DFT results

hybrid DFT (HSE06) gives In2Ti2O7 (indium titanium oxide) (space group C2/m) a theoretical E_gap of 4.86 eV.

DFT (r2SCAN) gives NbAs (niobium arsenide) (space group Pnma) a mean atomic volume of 18.1 Å^3/atom. In the lab, NbAs (I41md) shows a volume of 17.39 Å³/atom (diffraction).

DFT (r2SCAN) gives NaAu4Ga2 intermetallic (space group P21/c) a theoretical E_gap of 0.00 eV.

DFT (r2SCAN) gives ordered TiGe0.5Si1.5 (space group Amm2) (spin-orbit: if heavy) a r2SCAN resistivity of a square wire of width 8 nm at 300 K, including any spin-orbit correction of 33.6 μΩ·cm.

r²SCAN+U+rVV10 predicts that LuWO4 (lutetium tungsten oxide) (space group P-1) has a mean atomic volume of 12.2 Å^3/atom.

r²SCAN+rVV10, from the Fermi surface predicts that Rh2In2Sn intermetallic (space group P-3m1) has a ⟨ωp⟩ of 5.41 eV.

DFT (r2SCAN) gives DyTiSbO6 (space group P312) a bulk modulus B of 166 GPa.

hybrid DFT (HSE06) gives CuZn2AlSe4 (space group I-42m) a κL along the highest-κL direction (BTE, HSE06, 300 K) of 8.13 W/(m K).

r²SCAN+rVV10 predicts that Ag3Bi4O12 (silver bismuth oxide) (space group Im-3) has a mean atomic volume of 14.5 Å^3/atom.

r²SCAN+D4 gives GeH4 (space group P212121) a mean atomic volume of 13.4 Å^3/atom.

DFT (r2SCAN) gives Y2CuGaGe2 (space group Imm2) a mean atomic volume of 20.0 Å^3/atom.

r²SCAN+U predicts that TiVO4 (space group P2/c) has a maximum local moment m_max of 0.79 μB, a saturation magnetisation μ_0M_s of 0.19 T and an energy advantage of parallel spin alignment over the best alternative arrangement of 2.4 meV per magnetic atom.

hybrid DFT (HSE06) gives tetragonal PdF2 a theoretical E_gap of 3.23 eV.

TASK predicts that Na2PtO2 (space group Immm) has a theoretical Eg^dir − Eg (TASK) of 0.40 eV.

DFT (r2SCAN) predicts that Mo3S4 (molybdenum sulfide) (space group R-3) has a width of the energy window where the principal components of Re ε differ in sign of 0.00 eV, a chroma C* of 1, a lightness index L* of 70.2, an a* (redness/greenness) of 1, a CIELAB b* of -1 and a lowest plasma energy ħω_p over all polarisations of 1.62 eV.

r²SCAN+rVV10 gives Cs2Te3 (space group Cmc21) a lowest optical phonon frequency ω_opt(Γ) of 27 cm-1, a maximum phonon frequency ω_max at Γ (with NAC) of 167 cm-1 and a mean polar phonon frequency of 67 cm-1.

DFT (r2SCAN) gives Ti3InN (titanium indium nitride) (space group Pm-3m) an E_form of -0.98 eV atom⁻¹.

vdW-DF-cx predicts that ordered MoTe0.5Se1.5 (space group P3m1) has a mean atomic volume of 21.1 Å^3/atom.

DFT (r2SCAN) gives ordered Mg0.75Zn0.25S (space group Pmn21) a mean atomic volume of 21.9 Å^3/atom.

DFT (r2SCAN) gives Ti3Co4Zn intermetallic (space group R-3m) a magnetization M of 0.25 μ_B/atom.

DFT (r2SCAN) predicts that LuRu6P4 (space group P-6m2) has a majority-minus-minority spin polarisation of the current of 0.00 %, a ħω_p (minimum over directions) of 2.24 eV, a largest principal plasma frequency of 4.36 eV, a ρλ product of 19.8 10⁻¹⁶ Ω m², a resistivity times electron mean free path along the axis where the product is smallest of 10.1 10⁻¹⁶ Ω m² and a resistivity × electron MFP, worst axis of 38.5 10⁻¹⁶ Ω m².

a photodiode's simulation (drift-diffusion, with HSE06's gap and AMSET on r²SCAN's bands) predicts that BaLaCuSe3 (space group Pnma) has a photodiode 3 dB bandwidth of 0.94 GHz, a η × f_3dB of 0.94 GHz, a saturation current density J_sat of 57.3 A/cm² and a QE at 355 nm of 100 %.

G₀W₀@r²SCAN predicts that Nb3P2 (niobium phosphide) (space group P4/m) (start: r²SCAN) has a hot-electron lifetime at 2 eV (G0W0) of 7.0 fs, a G0W0 electron inelastic mean free path at 2 eV of 1.9 nm, a hot-hole lifetime at 2 eV (G0W0) of 8.3 fs, a G0W0 hole inelastic mean free path at 2 eV of 1.6 nm and a G0W0 electron inelastic mean free path at 5 eV of 0.4 nm.

DFT (r2SCAN) gives BeP2 (beryllium phosphide) (space group C2/c) a r2SCAN phonon thermal conductivity in the a direction at 300 K from Boltzmann transport theory of 90.86 W/(m K), a κph(300 K) parallel to b from the Peierls–Boltzmann equation at the r²SCAN level of 89.13 W/(m K), a lattice thermal conductivity κL in the c direction at 300 K from the phonon BTE with the r2SCAN functional of 78.87 W/(m K), a phonon mean free path at 50% cumulative lattice thermal conductivity at 300 K (BTE, r2SCAN) of 375.2 nm, an isotropic average of the lattice thermal conductivity tensor at 300 K without isotopic disorder (phonon Boltzmann equation, r2SCAN meta-GGA) of 85.54 W/(m K) and a Γ_4ph/Γ_total of heat-carrying phonons at 300 K (r2SCAN, BTE) of 4.8 %.